Computed values

1. Cd2 Cl6 Ge1 (P-31m, trigonal): r2SCAN + SOC r²SCAN energy gap with spin-orbit interaction 3.37 eV
2. C2H20CdN6O12S2 (P-1, triclinic): r2SCAN + SOC r²SCAN energy gap with spin-orbit interaction 5.11 eV
3. C9H12N2O (P21, monoclinic): r2SCAN + SOC r²SCAN energy gap with spin-orbit interaction 3.07 eV
4. Cl7 Cs1 In2 Sn2 (Imm2, orthorhombic): r2SCAN + SOC r²SCAN energy gap with spin-orbit interaction 1.76 eV
5. Cl4 F3 In5 (C2/m, monoclinic): r2SCAN + SOC r²SCAN energy gap with spin-orbit interaction 2.06 eV
6. Ca1 Sc2 Te4 (Cmcm, orthorhombic): r2SCAN + SOC r²SCAN energy gap with spin-orbit interaction 0.08 eV
7. Br6 Cs1 In5 (C2/m, monoclinic): r2SCAN + SOC r²SCAN energy gap with spin-orbit interaction 1.73 eV
8. CH3KN2O (Pbca, orthorhombic): r2SCAN + SOC r²SCAN energy gap with spin-orbit interaction 5.14 eV
9. LiHfNiGa (F-43m): r2SCAN + SOC r²SCAN energy gap with spin-orbit interaction 0.91 eV
10. Na2LiScF6 (P21/c): r2SCAN + SOC r²SCAN energy gap with spin-orbit interaction 7.88 eV
11. C5H12CuIN2S (P-1): r2SCAN + SOC r²SCAN energy gap with spin-orbit interaction 3.16 eV
12. Cl6 K1 Pb1 Y1 (P-31c, trigonal): r2SCAN + SOC r²SCAN energy gap with spin-orbit interaction 4.20 eV
13. Cd4TeSeS2 (I-42m): r2SCAN + SOC r²SCAN energy gap with spin-orbit interaction 1.00 eV
14. H3 Li1 Zn1 (P21/m, monoclinic): r2SCAN + SOC r²SCAN energy gap with spin-orbit interaction 3.78 eV
15. As4 Ge1 Sr4 (P-43n, cubic): r2SCAN + SOC r²SCAN energy gap with spin-orbit interaction 0.99 eV
16. Ba2LaInSe4 (P2/m): r2SCAN + SOC r²SCAN energy gap with spin-orbit interaction 0.25 eV
17. Al2 As3 Ga1 (Cc, monoclinic): r2SCAN + SOC r²SCAN energy gap with spin-orbit interaction 1.69 eV
18. B4 Be3 Li6 O12 (P-1, triclinic): r2SCAN + SOC r²SCAN energy gap with spin-orbit interaction 6.25 eV
19. B1 Mg2 Nb1 O6 (Pnma, orthorhombic): r2SCAN + SOC r²SCAN energy gap with spin-orbit interaction 4.19 eV
20. F6 K1 Si1 Tl1 (P312, trigonal): r2SCAN + SOC r²SCAN energy gap with spin-orbit interaction 5.51 eV
21. CsZnScTe3 (Cmcm): r2SCAN + SOC r²SCAN energy gap with spin-orbit interaction 1.02 eV
22. Au1 Ge1 P1 (C2, monoclinic): r2SCAN + SOC r²SCAN energy gap with spin-orbit interaction 0.38 eV
23. cesium tungstate (C2/m, monoclinic): r2SCAN + SOC r²SCAN energy gap with spin-orbit interaction 5.39 eV
24. ordered MoSe0.5S1.5 (P-6m2, hexagonal): r2SCAN + SOC r²SCAN energy gap with spin-orbit interaction 0.86 eV [measured: MoSe0.5S1.5 (alloy, P63/mmc): optical gap 1.79 eV (1 layer, photoluminescence)]
25. Bi5 O12 Y3 (I-43m, cubic): r2SCAN + SOC r²SCAN energy gap with spin-orbit interaction 3.12 eV
26. lead(II) hexanoate (P-1, triclinic): r2SCAN + SOC r²SCAN energy gap with spin-orbit interaction 4.38 eV
27. RbSrSbCl6 (P312): r2SCAN + SOC r²SCAN energy gap with spin-orbit interaction 3.52 eV
28. As2 In2 Sr1 (P63/mmc, hexagonal): r2SCAN + SOC r²SCAN energy gap with spin-orbit interaction 0.10 eV
29. ordered Hg0.75Cd0.25Cl2 (R-3m, rhombohedral): r2SCAN + SOC r²SCAN energy gap with spin-orbit interaction 2.57 eV
30. Br6 Ce1 Pb1 (R-3, rhombohedral): r2SCAN + SOC r²SCAN energy gap with spin-orbit interaction 0.97 eV
31. As1 Ba1 (Immm, orthorhombic): r2SCAN + SOC r²SCAN energy gap with spin-orbit interaction 0.45 eV
32. Cs1 Li1 Pb1 S2 (C2/m, monoclinic): r2SCAN + SOC r²SCAN energy gap with spin-orbit interaction 2.07 eV